First-principles data

Q: What does a Pourbaix diagram (r²SCAN+U, with tabulated energies of ions and oxides) give for spinel Mn₃NiLi₂O₈?
A: The worst-case fractional loss of atoms except O and H by dissolution or volatilisation at pH 14 for potentials from 0.6 to 1.5 V is 75 %, the volume of O-bearing solid corrosion products normalised to the parent volume where the parent is least stable in the 0.6 to 1.5 V window at pH 14 is 0.20 and the highest energy above the Pourbaix hull at pH 14 for potentials from 0.6 to 1.5 V is 0.11 eV/atom.